At the PBE+U level, Gd2NiCu4B4 (space group C2/m) shows an average volume per atom of 12.9 A^3/atom.
According to PBEsol, InGa2Sb3 (space group #8) (50% unlike-species pairs, Cm ordering) has an average volume per atom of 30.5 A^3/atom.
According to GFN1-xTB (tight binding), CSi5 (space group #156) has an average volume per atom of 18.3 A^3/atom.
According to PET-OMAD-S+D3(BJ) (machine-learned potential), SnSi2O6 (space group #21) has an average volume per atom of 16.0 A^3/atom.
At the r2SCAN level, In2Ga2P3As (space group #160) shows an average volume per atom of 23.6 A^3/atom.
According to PBE, marcasite-type OsSb2 has an average volume per atom of 22.0 A^3/atom. Experimentally, it has a volume of 20.95 Å³/atom (diffraction).
At the PBEsol level, AuAl2 (space group #164) shows an average volume per atom of 16.7 A^3/atom. When AuAl2 (Fm-3m) is measured, the volume is 18.00 Å³/atom (diffraction).
At the r2SCAN level, ScInGa2O6 (space group #146) shows an average volume per atom of 10.9 A^3/atom.
At the PBE+D4 level, AgZn (space group #166) shows an average volume per atom of 15.7 A^3/atom. As measured, AgZn (Pm-3m) has a volume of 15.72 Å³/atom (diffraction).
At the PBEsol level, In4Ga2As3Sb3 (space group #38) (at 4.5 GPa) shows an average volume per atom of 22.1 A^3/atom.
At the SevenNet-l3i5 (machine-learned potential) level, TaSi2C3 (space group #44) shows an average volume per atom of 11.6 A^3/atom.
At the r²SCAN+D3(BJ)-ATM level, Ba2AlNbO6 (space group #123) shows an average volume per atom of 12.8 A^3/atom.
At the PBEsol level, CrMn5GaGe (space group Amm2) (remark: doubtful) shows an average volume per atom of 11.6 A^3/atom.
According to PBEsol, infinite-layer CaCoO2 (space group #123) (-1% uniaxial strain parallel to [100]) has an average volume per atom of 11.2 A^3/atom.
At the MACE-MPA-0 (machine-learned potential) level, PdFe (space group #166) shows an average volume per atom of 14.1 A^3/atom.
At the optB88-vdW level, TiSnS2Se2 (space group P2/m) (-1% biaxial strain in the (100) plane) shows an average volume per atom of 23.1 A^3/atom.